Simulation summary

Experimentally, bulk Sb2S3 (orthorhombic stibnite, Pnma) has a band gap of 1.7 eV (single crystal, optical absorption). Calculations on a sheet of Sb2S3 (C2/m) (2 layers) with DFT-LDA yield a calculated E_gap of 0.88 eV.
With DFT (PBE), we obtain for Sr2TiSnO6(100) (I4/m) (8.5 Å slab) a calculated E_gap of 2.41 eV.
With DFT (PBE), we obtain for AgAl3(001) (P2/c) (12.1 Å slab) a calculated E_gap of 0.00 eV.
In experiments on bulk GeO2 (rutile, P42/mnm), the optical gap is 5.35 eV (direct-allowed transition). With DFT (r2SCAN), we obtain for the (001) surface of rutile GeO2 (P42/mnm) (4.3 Å film) a calculated E_gap of 1.15 eV.